formula & space group & case & theory & result & expt. \\
\hline
CuZn3O4 & C2/m, monoclinic & (001) plane strained biaxially by -0.5% & DFT (PBE) & largest on-site spin moment 0.619 μ_B & - \\
spinel CdCr2S4 & Fd-3m & +2.25% biaxial strain in the (001) plane & DFT (r2SCAN) & largest on-site spin moment 2.814 μ_B; strain-induced change in total energy 5.995 meV atom⁻¹; mean in-plane stress σ_∥ (positive = tensile) 2.175 GPa & unstrained CdCr2S4 (normal cubic spinel, Fd-3m): ordered moment = 3 μB (single crystal, for Cr, 2 K, SQUID magnetometry) \\
NaCrP2S7 & C2, monoclinic & - & rSCAN & largest on-site spin moment 2.844 μ_B & - \\
Mg3MnO4 & C2/m, monoclinic & - & DFT (PBEsol) & largest on-site spin moment 4.032 μ_B & - \\